* tetragonal AgCu₂Al₄ (I4/mmm): HSE06 (remark: doubtful: it includes the strain energy of another functional's geometry) ΔH_f 0.00 eV/atom
* tetragonal Ba₄CdTe₅ (I4/mmm): PBEsol lowest optical phonon frequency at Γ (imaginary shown as negative) -81.03 cm^-1
* ceria (CeO₂) (Fm3̄m), -2.4% biaxial strain in the (001) plane, other dimensions held: PET-OMat-S (machine-learned potential) strain energy per atom 22.06 meV atom⁻¹, mean in-plane stress σ_∥ (positive = tensile) -11.39 GPa
* lithium niobite (LiNbO₂), -2% biaxial strain in the (10-10) plane: r2SCAN mean atomic volume 9.2 Å³/atom; vs experiment: unstrained LiNbO2 (P63/mmc): volume 9.66 Å³/atom (diffraction)